At the PBEsol level, ZnSiPSb in Pmm2 shows an atomic volume of 22.6 Å³/atom. According to MACE-MPA-0 (machine-learned potential), Ti4CN3 in Cmmm (+1.6% uniaxial strain along [001]) has an atomic volume of 9.7 Å³/atom. At the LDA level, FeNiSi2 in P2_1 (-3% biaxial strain in the (001) plane) shows an atomic volume of 10.2 Å³/atom. At the SevenNet-0 (machine-learned potential) level, Mg4GeSnO8 in P3m1 shows an atomic volume of 12.0 Å³/atom. According to LDA, YAlO3 in R-3c has an atomic volume of 9.8 Å³/atom. In experiments on YAlO3 (P63/mmc), the volume is 12.34 Å³/atom (diffraction). According to PBEsol, Ru3Co in P-6m2 has an atomic volume of 12.7 Å³/atom. According to PET-OMat-S (machine-learned potential), Ge2BiSbTe5 in P1 (P1 order with 56% unlike pairs) has an atomic volume of 33.6 Å³/atom. At the rev-vdW-DF2 level, Au2AgIn in Pmm2 shows an atomic volume of 18.6 Å³/atom. At the rVV10 level, In8WSSe6 in P3m1 shows an atomic volume of 29.4 Å³/atom. According to PBEsol, KBe2BO3F2 in R32 (+0.8% uniaxial strain along [11-20]) has an atomic volume of 11.9 Å³/atom. As measured, unstrained KBe2BO3F2 (R32) has a volume of 11.78 Å³/atom (diffraction). At the PBE level, SrZrRu2Si2 in P4mm shows an atomic volume of 20.7 Å³/atom. At the SevenNet-l3i5 (machine-learned potential) level, MgZn4O5 in Cm (-2% biaxial strain in the (100) plane) shows an atomic volume of 12.1 Å³/atom. At the vdW-DF-cx level, CoRuNi in P3m1 shows an atomic volume of 11.7 Å³/atom. At the PET-OMat-S+D3(BJ) (machine-learned potential) level, orthorhombic BaTiO3 (-1.5% biaxial strain in the (010) plane) shows an atomic volume of 12.8 Å³/atom. Experiment gives unstrained BaTiO3 (Amm2) a volume of 12.85 Å³/atom (diffraction). According to SevenNet-0 (machine-learned potential), CuO in Fm-3m has an atomic volume of 9.5 Å³/atom. When CuO (C2/c) is measured, the volume is 9.85 Å³/atom (diffraction). At the PBE+U level, TiO2 in Fd-3m (-1.2% biaxial strain in the (001) plane) shows an atomic volume of 25.5 Å³/atom. Experimentally, unstrained TiO2 (P42/mnm) has a volume of 10.41 Å³/atom (diffraction). At the PET-OMat-S (machine-learned potential) level, LiNbO3 in Amm2 shows an atomic volume of 13.0 Å³/atom. In experiments on LiNbO3 (R3c), the volume is 10.55 Å³/atom (diffraction). At the PBEsol level, CoCu3 in Cmme shows an atomic volume of 11.2 Å³/atom. According to PET-OMat-S (machine-learned potential), TiS in P63/mmc (+0.8% uniaxial strain along [0001]) has an atomic volume of 14.8 Å³/atom. When unstrained TiS (P63/mmc) is measured, the volume is 15.18 Å³/atom (diffraction). At the PBE+D3(BJ) level, V2S3Te in P3m1 shows an atomic volume of 18.1 Å³/atom. According to PBE, TiWAl2Co2 in P-4m2 has an atomic volume of 13.4 Å³/atom. At the r2SCAN level, Fe2AlO4 in Imma (remark: not the ground state) shows an atomic volume of 10.2 Å³/atom. At the RPBE level, CdSe in Fm-3m shows an atomic volume of 24.9 Å³/atom. In experiments on CdSe (P63mc), the volume is 28.05 Å³/atom (diffraction). According to rev-vdW-DF2, HfPtS4 in P2/m (-1.2% biaxial strain in the (100) plane) has an atomic volume of 20.1 Å³/atom.